compound & space group & system & functional & remark & result & experimental value \\
\hline
Ga$_{5}$P$_{3}$As$_{2}$ & R3m & - & GFN1-xTB (tight binding) & - & second-order elastic constant C$_{44}$ 31.41 GPa; Hill-averaged Poisson ratio 0.266; hardness (Vickers, empirical estimate) 5.340 GPa; polycrystalline longitudinal sound velocity 5.104 km/s; speed of sound (shear waves, polycrystal) 2.881 km/s; θ$_{D}$ from elastic constants 335.2 K & - \\
WMo$_{3}$ & P$\bar{1}$ & - & PBEsol & - & DOS within ~0.4 eV of E$_{F}$ 0.609 states/eV per atom; energy relative to the P2/m ordering -1.108 meV per atom & - \\
SrCoSO & Cmcm & at the lattice parameters of BaCoSO & PBE & - & calculated band gap 0.00 eV & - \\
Hf$_{2}$Zr$_{2}$C$_{3}$N & R$\bar{3}$m & biaxial ε$_{∥}$ = -2.4%, (0001) plane & PBEsol & - & DOS within ~0.2 eV of E$_{F}$ 0.182 states/eV per atom; strain-induced change in total energy 25.86 meV per atom; average in-plane normal stress (+ tensile, − compressive) -14.35 GPa & - \\
cubic SRO & Pm$\bar{3}$m & - & r2SCAN & - & DOS within ~0.2 eV of E$_{F}$ 0.230 states/eV per atom; spin polarization near the Fermi level -63.05 %; largest on-site spin moment 1.458 μ_B & SrRuO3 (Pnma): ordered moment 1.4 μB (for Ru, neutron powder diffraction) \\
GaAl$_{2}$N$_{3}$ & Cm & biaxial ε$_{∥}$ = -0.75%, (010) plane & PBEsol & - & longest Al bond length in the first coordination shell 1.899 Å; strain along the (010) plane normal 0.497 % & - \\
wurtzite cadmium sulphide & P6$_{3}$mc & - & MACE-MPA-0+D3(BJ) (machine-learned potential) & - & arithmetic mean of the Voigt and Reuss shear moduli 11.35 GPa; Hill-averaged Young's modulus 31.88 GPa; second-order elastic constant C$_{11}$ 71.06 GPa; second-order elastic constant C$_{12}$ 53.86 GPa; second-order elastic constant C$_{13}$ 40.71 GPa; second-order elastic constant C$_{33}$ 88.52 GPa & shear modulus 15 GPa, Young's modulus 45 GPa, C11 84.31 GPa (hexagonal, single crystal, 298 K), C12 58.1 GPa (hexagonal, single crystal), C13 51 GPa, C33 94.4 GPa (greenockite, single crystal, 298 K) \\
tungsten telluride & - & free-standing 2D crystal & PBEsol & without LO-TO splitting & highest optical phonon frequency at Γ 249 cm^-1 & - \\
tungsten disulphide & P6$_{3}$/mmc & biaxial ε$_{∥}$ = -3%, (0001) plane & GW (G0W0 from PBE) & - & calculated direct gap E$_{g}$,dir 2.709 eV & unstrained WS2 (P63/mmc): smallest direct gap 1.98 eV (300 K, A exciton transition energy, exciton binding not added) \\
WMoN$_{2}$ & P$\bar{6}$m2 & - & LDA & - & DOS within ~0.4 eV of E$_{F}$ 0.364 states/eV per atom; relative energy vs. the P3m1 ordering with 12% heteroatomic pairs 0.249 meV per atom & - \\
MnPtGa & P6$_{3}$/mmc & ε_[1$\bar{1}$00] = +1%, uniaxial & PET-OMat-S (machine-learned potential) & - & V/N 15.1 Å³/atom & unstrained MnPtGa (P63/mmc): volume 15.08 Å³/atom (diffraction) \\
AuCu3-type ScIn$_{3}$ & Pm$\bar{3}$m & - & CHGNet 0.3.0 (machine-learned potential) & - & arithmetic mean of the Voigt and Reuss shear moduli 2.98 GPa; Hill-averaged Young's modulus 8.79 GPa; second-order elastic constant C$_{11}$ 54.95 GPa; second-order elastic constant C$_{12}$ 50.83 GPa; second-order elastic constant C$_{44}$ 3.83 GPa; Hill-averaged Poisson ratio 0.472 & - \\
Al2NP & R3m & +2% uniaxial strain along [1-100], other dimensions held & PBEsol & without LO-TO splitting & highest optical phonon frequency at Γ 633 cm^-1 & - \\
Zr$_{2}$PtNiSn$_{2}$ & R3m & ε_[1$\bar{1}$00] = -1.5%, uniaxial & PBE & doubtful & m$_{e}$* 0.90 m_0 & - \\
CaBGeN & P4/nmm & - & PBEsol & - & E$_{form}$ -0.56 eV atom⁻¹ & - \\
KF & Fm-3m & +2.4% biaxial strain in the (001) plane & MACE-MPA-0 (machine-learned potential) & - & strain-induced change in total energy 4.593 meV per atom; average in-plane normal stress (+ tensile, − compressive) 1.444 GPa & - \\
Zr2As3PS12 & Pm & +1.5% shear strain between [001] and [010] & PBE0@PBE & - & calculated direct gap E$_{g}$,dir 2.680 eV & - \\
InGa$_{2}$N$_{3}$ & I$\bar{4}$m2 & ε_[001] = +2%, uniaxial & r2SCAN & - & direction-averaged hole mass m$_{h}$ (harmonic mean) 0.255 m_0; strain-induced change in total energy 2.373 meV per atom; tension-positive uniaxial stress 3.126 GPa & - \\
KLaTiNbO6 & F-43m & - & PBEsol & - & lattice parameter a 7.892 Å; mass density 5.604 g/cm³; average nearest-neighbor distance 2.128 Å; shortest bond length from O to its first coordination sphere 1.960 Å; longest O bond length in the first coordination shell 1.987 Å & - \\
platinum & - & - & PBE & - & DOS within ~0.2 eV of E$_{F}$ 1.903 states/eV per atom; Fermi velocity averaged over the Fermi surface 4.071 10⁵ m/s; arithmetic mean of the Voigt and Reuss shear moduli 54.43 GPa; Hill-averaged Young's modulus 152.2 GPa; second-order elastic constant C$_{11}$ 307.1 GPa; second-order elastic constant C$_{12}$ 220.5 GPa & shear modulus 64 GPa (fcc), Young's modulus 173 GPa (293 K, 99.9% Pt), C11 346.7 GPa (fcc, 298 K), C12 250.7 GPa (single crystal, 300 K) \\
half-Heusler yttrium platinum antimonide & - & (001)-plane biaxial strain: +2%, cell clamped out of plane & PBEsol & without LO-TO splitting & highest optical phonon frequency at Γ 175 cm^-1 & - \\
RbNaCuBr$_{4}$ & I$\bar{4}$m2 & - & PBEsol & - & E$_{form}$ -1.04 eV atom⁻¹ & - \\
niobium monocarbide & P6$_{3}$/mmc & - & PBEsol & - & DOS within ~0.2 eV of E$_{F}$ 0.455 states/eV per atom; Fermi velocity averaged over the Fermi surface 5.865 10⁵ m/s & - \\
LaCo2As2 & I4/mmm & on the lattice of LaCo2P2 & PBEsol & - & total magnetic moment per atom 0.10 μ_B/atom & unstrained LaCo2As2 (I4/mmm): saturation moment per atom 0.2 μB (single crystal, 2 K, magnetization against field) \\